Calculated properties

## TaNbO<sub>5</sub> in P2<sub>1</sub>/m
SCAN results
calculated band gap: 2.50 eV

## ordered Ge<sub>0.25</sub>Si<sub>0.75</sub>O<sub>2</sub> in Immm, +1.5% (001) biaxial strain, out-of-plane dimension fixed
HSE06@PBE results
calculated band gap: 5.46 eV

## BaPbHf<sub>2</sub>O<sub>6</sub> in P4/mmm
r2SCAN results
calculated band gap: 3.95 eV

## ordered AlP<sub>0.2</sub>As<sub>0.8</sub> in I-4
WC results
calculated band gap: 1.35 eV

## ordered Mg<sub>0.375</sub>Cd<sub>0.125</sub>Zn<sub>0.5</sub>Te in Pm
HSE06@PBE results
calculated band gap: 2.01 eV

## cubic perovskite lead metastannate, uniaxial strain ε = +2% along [001]
GW (G₀W₀@PBE) results
calculated band gap: 2.57 eV
experimental value: unstrained PbSnO3 (Fd-3m): band gap = 2.8 eV (powder, UV-vis diffuse reflectance)

## ordered InSb<sub>0.75</sub>As<sub>0.25</sub> in Amm2
PBE+D3 results
calculated band gap: 0.00 eV

## CsAlO<sub>2</sub> (caesium aluminate) in Fd-3m
PBEsol results
calculated band gap: 4.39 eV

## SrSc2NbO6 in R32, at 6 GPa
BLYP results
calculated band gap: 0.00 eV

## B<sub>3</sub>PAs<sub>2</sub> in Imm2, under biaxial strain of +2.4% in the (100) plane
mBJ results
calculated band gap: 1.60 eV

## In<sub>2</sub>Al<sub>4</sub>AsPSb<sub>4</sub> in P3m1, under +2.25% shear between [1-100] and [11-20]
RPBE results
calculated band gap: 0.00 eV

## CuMgSe2 in R3m, +1% uniaxial strain along [0001]
r2SCAN results
calculated band gap: 0.00 eV

## ordered WS<sub>1.25</sub>Se<sub>0.75</sub> in Cm, ordered Cm structure with 40% unlike-atom pairs
GFN1-xTB (tight binding) results
calculated band gap: 1.58 eV

## ordered Hf<sub>0.25</sub>Zr<sub>0.25</sub>Ti<sub>0.5</sub>Se<sub>2</sub> in Pmm2, under +1.8% shear between [100] and [010]
LDA+U results
calculated band gap: 0.15 eV

## zinc blende indium monophosphide in F-43m
PBE+D4 results
calculated band gap: 0.63 eV
experimental value: band gap = 1.35 eV (300 K)

## Ti<sub>2</sub>Nb<sub>3</sub>N<sub>5</sub> in C2/m, uniaxial strain ε = -1% along [100]
PBEsol results
calculated band gap: 0.00 eV

## Y2AgCuCl8 in P-4
HSEsol results
calculated band gap: 4.53 eV

## rock salt lithium chloride in Fm-3m, external pressure of 6 GPa
LDA results
calculated band gap: 6.58 eV
experimental value: LiCl (Fm-3m) at ambient pressure: band gap = 9.4 eV

## Bi2WO6 in Aea2, +1.6% uniaxial strain along [001], other dimensions held
HSE06@PBE results
calculated band gap: 3.55 eV

## Li16TaNbP8O in R3, +1.5% biaxial strain in the (0001) plane, other dimensions held
HSE06@PBE results
remark: doubtful: the k-points may have missed a band edge, or a crossing of bands
calculated band gap: 2.52 eV

## ordered Ga<sub>0.4</sub>Al<sub>0.6</sub>P in I-4m2, external pressure of 6 GPa
HSE06 results
calculated band gap: 2.16 eV

## PbTaO<sub>3</sub> in Pm-3m, external pressure of 20 GPa
vdW-DF-cx results
calculated band gap: 0.00 eV

## NbMoPt6 in P-6m2, +1% uniaxial strain along [0001]
optB88-vdW results
calculated band gap: 0.00 eV

## BiTeCl (bismuth tellurium chloride), sheet, ε = +1.6% along the shortest lattice translation, zero transverse strain
HSE06+D3(BJ) results
calculated band gap: 2.42 eV